Calculated properties

orthorhombic Hf3Co2Ni2Si5 (Pmm2)
functional: WC
remark: doubtful: it includes the strain energy of another functional's geometry
ΔE_f: -0.6 eV atom⁻¹

cubic ScCo2Sn (Pm-3m)
functional: r2SCAN
remark: doubtful
ΔE_f: -0.2 eV atom⁻¹

tetragonal Ta2NbGa2 (P4/mbm)
functional: BLYP
remark: doubtful: it includes the strain energy of another functional's geometry
ΔE_f: -0.1 eV atom⁻¹

tetragonal bismuth monotelluride (P4/mmm)
functional: MS1
average volume per atom: 33 Å^3/atom
observed: BiTe (P-3m1): volume = 33.89 Å³/atom (diffraction)

cubic spinel CuRh2O4
functional: r2SCAN
average volume per atom: 11 Å^3/atom
observed: CuRh2O4 (I41/amd): volume = 10.76 Å³/atom (295 K, diffraction)

tetragonal CsNa2SbSe4 (I-42m), +1.6% axial strain in the [100] direction
functional: MACE-MPA-0 (machine-learned potential)
E(ε) − E(0): 0.667 meV per atom
uniaxial tensile stress (negative in compression): 0.376 GPa

SnSi2O6 (C2)
functional: LAK
theoretical direct band gap: 4.297 eV

tetragonal NaLi2CrO4 (I-42m)
functional: TASK
theoretical band-gap energy: 0.0 eV

hexagonal MgHCl (P63/mmc)
functional: PET-OMat-S (machine-learned potential)
average volume per atom: 20 Å^3/atom

orthorhombic WMo3CrC5 (Amm2)
functional: PET-OMat-S (machine-learned potential)
lowest ω_opt(Γ) (< 0 if imaginary): 113.3 1/cm

trigonal W3S2Se2Te2 (P3m1), -2% equibiaxial strain in (0001)
functional: HSE06+D3(BJ)
theoretical direct band gap: 0.979 eV
E(ε) − E(0): 14.21 meV per atom
average in-plane stress (σ_xx + σ_yy)/2 (tensile > 0): -5.814 GPa

rhombohedral HgZn6S7 (R3m)
functional: HSE06
strong optical absorption onset E_onset at 10 μm⁻¹: 3.749 eV
reflectance (589 nm): 19.32 %
589 nm refractive index: 2.567
extinction coefficient at 589 nm: 0.058
193 nm refractive index: 2.999
extinction coefficient at 193 nm: 1.025